Computed values

Q: What does HSE06 give for the (311) surface of Pd3In (space group Pm-3m) (7.2 Å film)?
A: The work function φ is 4.49 eV.

Task: estimate the rev-vdW-DF2 result for a W_Ta center (site 2 of 2) in monoclinic Mo8Ta3 (space group C2/m, #12) (1 in 9) (remark: doubtful: it includes the strain energy of another functional's geometry).
Answer: substitution energy 0.46 eV

Q: What does r2SCAN give for rhombohedral CuPt2Sc4Zn (space group R-3m, #166)?
A: The formation energy from the elements is -0.88 eV atom⁻¹.

Q: What does HSE06 give for Rb2FeF5 (space group P4/mmm) (remark: not the ground state)?
A: The computed maximum gap around the Fermi energy is 4.416 eV, the computed HOMO-LUMO energy gap ΔE_HL is 4.416 eV and the maximum local spin moment is 4.340 μB.
When Rb2FeF5 (Pnma) is measured, the ordered moment is 3.5 μB (for Fe, 0 K, neutron diffraction).

Q: What does r2SCAN give for an Au_Pb center in orthorhombic BrCl2CsPb (space group Cmmm, #65) (1 in 6) (remark: doubtful)?
A: The substitution energy is 3.26 eV.

Q: What does BEEF-vdW give for the (001) facet of trirutile O6V2W (8.6 Å film) (remark: doubtful: it includes the strain energy of another functional's geometry)?
A: The surface energy γ is 1.12 J/m².

Q: What does HSE06 give for trigonal Rh3Y2Zr (space group P-3m1, #164)?
A: The computed band gap is 0.00 eV.

Task: estimate the HSE06 result for the (101) facet of tetragonal Ge3MoNb4 (space group I4/mcm, #140) (11.3 Å film) (remark: doubtful: it includes the strain energy of another functional's geometry).
Answer: surface energy γ 2.05 J/m²

Task: estimate the r²SCAN+D3(BJ)-ATM result for tetragonal Br5ClCs2Ir (space group I4mm, #107).
Answer: mean density of states in a window of roughly ±0.2 eV centred on E_F 0.679 states/eV per atom, DOS spin polarization near E_F -93.39 % and maximum local spin moment 0.561 μB

Task: estimate the r2SCAN result for orthorhombic CoRb2Se2 (space group Ibam, #72) (remark: not the ground state).
Answer: unit-cell edge length a 7.177 Å, unit-cell edge length b 13.73 Å and c lattice constant 6.498 Å

Task: estimate the HSE06 result for MoRu7 (space group P-6m2).
Answer: mean density of states in a window of roughly ±0.2 eV centred on E_F 0.694 states/eV per atom

Q: What does HSE06 give for a neutral O_i center in orthorhombic AsMgRu (space group Pnma, #62) (24-atom cell, from the pure elements) (remark: doubtful: it includes the strain energy of another functional's geometry)?
A: The energy of formation is -1.42 eV.

Task: estimate the rev-vdW-DF2 result for a Ta_Cu center in Heusler AlCu2Ti (1 in 16) (remark: doubtful: it includes the strain energy of another functional's geometry).
Answer: substitution energy 1.49 eV

Q: What does HSE06 give for the (10-10) facet of hexagonal Cu5In (space group P-62m, #189) (4.0 Å film)?
A: The work function φ is 4.17 eV.

Q: What does HSE06 give for trigonal Al3As2InSb2 (space group P3m1, #156)?
A: The electron effective mass m* is 0.15 m0.

Task: estimate the MS0 result for a Se_S center in a sheet of S2Zr (2.08% Se).
Answer: ionization potential 6.79 eV

Task: estimate the HSE06 result for Sc4Pd2NiZn (space group R-3m).
Answer: mean density of states in a window of roughly ±0.4 eV centred on E_F 0.541 states/eV per atom

Task: estimate the PBEsol result for the (110) facet of cubic AsCoNi (space group F-43m, #216) (9.5 Å film).
Answer: surface energy γ 1.57 J/m²

Q: What does LDA give for a freestanding sheet of monoclinic PtSe8SnV2 (space group C2/m, #12) (2 layers) (remark: doubtful: the cells may differ in a second way, such as a distortion that only some of them made, so their differences needn't come from the stated change)?
A: The mean density of states in a window of roughly ±0.2 eV centred on E_F is 0.449 states/eV per atom, the DOS spin polarization near E_F is 77.85 % and the maximum local spin moment is 1.181 μB.

Q: What does PBEsol give for the (110) facet of tetragonal Cu2FePt (space group P4mm, #99) (9.5 Å film)?
A: The mean nearest-neighbour (NN) spacing is 2.478 Å, the separation of the film's two opposite outermost atomic planes is 7.615 Å and the shortest interatomic distance is 2.410 Å.

Task: estimate the PBEsol+DMFT result for tetragonal B2FeW2 (space group P4/mbm, #127).
Answer: maximum dynamically screened moment of a d shell in the paramagnetic state 1.382 μB and highest instantaneous on-site magnetic moment of the d electrons 2.070 μB

Q: What does PET-MAD-S 1.6+D3(BJ) (machine-learned potential) give for hexagonal GaInSeTe (space group P63mc, #186)?
A: The formation energy from the elements is -0.55 eV atom⁻¹.

Task: estimate the HISS result for O substituting for N in Hf3ZrN (space group Pm-3m) (1 in 8).
Answer: mean density of states in a window of roughly ±0.4 eV centred on E_F 0.662 states/eV per atom

Task: estimate the PBEsol result for the (100) facet of tetragonal CaGePRh2 (space group I4mm, #107) (8.0 Å film).
Answer: work function φ 4.07 eV

Task: estimate the r²SCAN+D3(BJ)-ATM result for a neutral In vacancy (site 2 of 5) in In5Ga2P3As4 (space group Cm) (42-atom cell) (remark: doubtful: the moment doesn't fit the electron count, so bands are partly filled on this k-mesh).
Answer: net spin magnetisation per cell 0.777 μB and maximum local spin moment 0.249 μB

Task: estimate the r2SCAN result for tetragonal AgBiCr2O8 (space group I-4, #82).
Answer: unit-cell edge length a 5.070 Å and c lattice constant 11.62 Å
Experiment gives it a = 5.106, c = 11.909 Å (diffraction).

Q: What does PET-OMAD-S (machine-learned potential) give for Zn substituting for Cu in Sc3Cu3SiGe2 (space group P31m) (1 in 9)?
A: The substitution energy is 0.21 eV.

Task: estimate the r²SCAN+SOC result for Si substituting for In in wurtzite InAs (space group P63mc) (1 in 18) (remark: doubtful: it includes the strain energy of another functional's geometry).
Answer: substitution energy 1.35 eV

Q: What does r2SCAN give for the (11-20) surface of Ge9C (space group R3m) (3.9 Å film)?
A: The ionization potential is 4.92 eV.

Task: estimate the HSE06 result for a neutral I_As center in tetragonal AsCd4ISe2 (space group I-42m, #121) (32-atom cell).
Answer: computed maximum gap around the Fermi energy 1.040 eV and computed HOMO-LUMO energy gap ΔE_HL 0.000 eV

Q: What does rVV10 give for In2Ga2Se3Te (space group Pm) (remark: without LO-TO splitting)?
A: The highest optical phonon frequency at Γ is 243 cm-1.

Q: What does r²SCAN+rVV10 give for an O_N center (site 6 of 6) in monoclinic GaIn3N6Sc2 (space group Cm, #8) (1 in 24)?
A: The computed maximum gap around the Fermi energy is 1.522 eV and the computed HOMO-LUMO energy gap ΔE_HL is 0.000 eV.